monoclinic Eu4O4SeS [C2/m, No. 12] by PBEsol → formation enthalpy -2.7 eV atom⁻¹
orthorhombic NbInTlRbTe4 [I222, No. 23] by PET-OMat-S (machine-learned potential) → compression modulus 13 GPa
triclinic Sc2Cl2I3Br [P1, No. 1] by LDA → average volume per atom 32 A^3/atom
tetragonal Ti2C [P42/mnm, No. 136] by r2SCAN → average volume per atom 13 A^3/atom
monoclinic Co3Fe2MnSi6 [C2/m, No. 12] by PBEsol+SOC → density of states within about 0.4 eV of the Fermi energy 0.565 states/eV per atom, maximum spin magnetic moment on a single atom 0.384 Bohr magnetons, highest atom-resolved orbital moment mL in absolute value 0.006 Bohr magnetons
trigonal AlAgSe2 [P3m1, No. 156], +0.75% uniaxial deformation along [1-100] by GW (G₀W₀@HSE06) → computed minimum direct band gap 2.338 eV [experimental value: unstrained AlAgSe2 (I-42d): band gap 2.5 eV]
monoclinic PbSnSr4O8 [C2/m, No. 12] by r2SCAN (remark: without LO-TO splitting) → highest Γ-point phonon frequency 704 cm⁻¹
Sr4SeS5 [Cm] by OFR2 → average volume per atom 25 A^3/atom
orthorhombic HgCd3S4 [Cmmm, No. 65], using the Mg3HgS4 cell parameters by HSE06 → computed minimum direct band gap 0.448 eV
tetragonal WSrS4 [I41/a, No. 88] by mBEEF → CBM effective mass 0.93 m0
orthorhombic GaAl3Si2O10 [Pnn2, No. 34] by r2SCAN+rVV10 → average volume per atom 11 A^3/atom
orthorhombic AlYO3, under biaxial strain of -2.4% in the (001) plane, other dimensions fixed by PBEsol → strain energy 17.66 meV atom⁻¹, ⟨σ∥⟩ (tension positive) -12.24 GPa
tetragonal GaPt2Hf2Sb [I-42d, No. 122] by PET-OMAD-S (machine-learned potential) → Hill shear modulus 64.97 GPa, aggregate Young's modulus Y (VRH) 169.9 GPa, single-crystal elastic constant C11 218.2 GPa, single-crystal elastic constant C12 114.3 GPa, single-crystal elastic constant C13 112.1 GPa, single-crystal elastic constant C33 214.1 GPa
tetragonal Sr3BaCl4I4 [I4mm, No. 107] by r2SCAN → static dielectric constant 9
CaGeTe2 [R-3m] by LDA → formation enthalpy -0.8 eV atom⁻¹
tetragonal SiC [P42/mnm, No. 136], -1% uniaxial deformation along [100] by LDA → computed minimum direct band gap 2.685 eV [experimental value: unstrained SiC (3C, F-43m): smallest direct gap 6.0 eV (298 K)]
trigonal ZnSrSbH [P3m1, No. 156] by HLE17 (remark: doubtful) → CBM effective mass 0.20 m0
rhombohedral B2PSb [R3m, No. 160] by PBE0 → computed minimum direct band gap 2.906 eV
BaSrScNbO6 [Cm] by LDA → computed electronic band gap 2.8 eV
orthorhombic Ga6P3As2Sb [Pmm2, No. 25] by HSE06 → computed minimum direct band gap 1.413 eV
tetragonal IrCuLaP2 [I-4m2, No. 119] by PBEsol (remark: without LO-TO splitting) → highest Γ-point phonon frequency 305 cm⁻¹
LiNbO3-type ZnTiO3 [R3c] by PBEsol (remark: without LO-TO splitting) → highest Γ-point phonon frequency 767 cm⁻¹
hexagonal ZnTe [P6422, No. 181], +1.5% uniaxial deformation along [0001] by Stillinger-Weber (force field) (remark: doubtful: it relaxed to a cell whose proportions differ from the given one's by over 8%; without LO-TO splitting) → highest Γ-point phonon frequency 236 cm⁻¹ [experimental value: unstrained ZnTe (zinc blende, F-43m): highest zone-centre phonon 177 cm⁻¹ (single crystal, 300 K, off-resonance Raman)]
NbMoS3Se [P3m1], +1.5% uniaxial strain along [11-20] by HSE06+D3(BJ) → computed electronic band gap 0.0 eV